Simulation summary

CuS2O7 (No. 2) (at the lattice parameters of CdS2O7) was studied in hybrid DFT (HSE06), where its net magnetic moment equals 0.10 μB per atom.

Ag2ReF6 (No. 164) was studied in PBEsol+SOC, where its net magnetic moment equals 0.32 μB per atom.

PuIr2Si2 (No. 129) (under uniaxial strain of +2.25% in the [110] direction) was studied in optB86b-vdW (remark: not the ground state), where its net magnetic moment equals 0.99 μB per atom.

RhAgP2O8 (No. 12) (ε_biax = +2% in the (001) plane) was studied in hybrid DFT (HSE06), where its net magnetic moment equals 0.00 μB per atom.

Experimentally, Fe3C (cementite, Pnma) has a saturation moment per atom of 1.2 μB (291 K, average per Fe atom at 18 C). Within DFT (PBEsol), iron carbide (No. 167) (all spins aligned parallel) is found to have a net magnetic moment of 1.30 μB per atom.

Within hybrid DFT (HSE06), Eu2Zn7Al (No. 115) is found to have a net magnetic moment of 1.45 μB per atom.

Within DFT (PBEsol), Nb5Mo4Fe (P4/mmm) is found to have a net magnetic moment of 0.08 μB per atom.

FePd6Mn (No. 123) was studied in DFT (PBEsol), where its net magnetic moment equals 1.09 μB per atom.

Experimentally, VPt3 (I4/mmm) has a saturation moment per atom of 0.025 μB (4.2 K, high-field magnetization to 150 kOe). Within optB88-vdW, D022 VPt3 (I4/mmm) is found to have a net magnetic moment of 0.15 μB per atom.

Within DFT (LDA), Ti3PbO (No. 221) is found to have a net magnetic moment of 0.26 μB per atom.

VCo5Cu2 (No. 139) was studied in DFT (PBEsol) (remark: doubtful), where its net magnetic moment equals 0.58 μB per atom.

Sr3MgFe2O9 (No. 164) (ε_biax = -1.5% in the (0001) plane) was studied in hybrid DFT (HSE06), where its net magnetic moment equals 0.00 μB per atom.

Within PBEsol+SOC, YUO4 (No. 141) (remark: doubtful) is found to have a net magnetic moment of 0.10 μB per atom.

Hf2ZrMoO8 (No. 111) was studied in LAK, where its net magnetic moment equals 0.17 μB per atom.

As measured, unstrained MnAlGe (Cu2Sb type, P4/nmm) has a saturation moment per atom of 0.567 μB (spontaneous moment). Cu2Sb-type MnAlGe (P4/nmm) (-0.5% uniaxial strain along [100]) was studied in hybrid DFT (HSE06), where its net magnetic moment equals 1.19 μB per atom.

TiMoTaO6 (No. 163) was studied in DFT (r2SCAN), where its net magnetic moment equals 0.33 μB per atom.